| crystal | space group | system | theory | remark | result | observed |
|---|---|---|---|---|---|---|
| PbNiSc | #62 | - | r2SCAN | - | density 9.13 g/cm³; cohesive energy 4.23 eV/atom; states at Fermi level 0.43 per eV per atom | - |
| GaCs3F6 | #12 | - | HSE06 | - | calculated least direct gap 8.53 eV | - |
| NbScS2 | #166 | without spin polarization | r2SCAN | - | shear modulus 56 GPa; Young's modulus 148 GPa | - |
| VCa2O4 | #64 | - | r2SCAN+U | - | density 3.83 g/cm³; energy above competing phases 12 meV/atom | - |
| antiperovskite Mn3CuN | Pm-3m | - | r2SCAN | - | density 6.60 g/cm³; cohesive energy 4.00 eV/atom; states at Fermi level 0.29 per eV per atom | - |
| Zn4V2O | #166 | - | r2SCAN | - | formation energy -0.6 eV/atom | - |
| Tm2Si2O7 | C2/m | - | r2SCAN | 4f moments left out | magnetic moment 0.0 μB/atom | - |
| InLa2As | #63 | - | r2SCAN | - | calculated band gap 0.0 eV | - |
| CoRb2O3 | #63 | - | HSE06 | - | calculated least direct gap 3.10 eV; density 3.82 g/cm³ | - |
| CrGdO3 | #74 | - | r2SCAN+U | - | volume 11 Å³/atom | CrGdO3 (Pnma): volume 11.13 Å³/atom (diffraction) |
| BF3 | #152 | - | optB86b-vdW | - | lattice energy 37.1 kJ/mol | - |
| CaRh6As4 | P-6m2 | - | r2SCAN | - | density 9.32 g/cm³; energy above competing phases 0 meV/atom; cohesive energy 4.90 eV/atom; states at Fermi level 0.47 per eV per atom | - |
| Ru3ThSi2 | #191 | - | r2SCAN | - | volume 16 Å³/atom | - |
| InCsI3 | #62 | - | r2SCAN+rVV10 | - | volume 44 Å³/atom | - |
| AcLiTeF2 | #166 | - | HSE06 | - | formation energy -3.0 eV/atom | - |
| Bi2LuLi3 | #122 | - | r2SCAN | - | formation energy -0.7 eV/atom | - |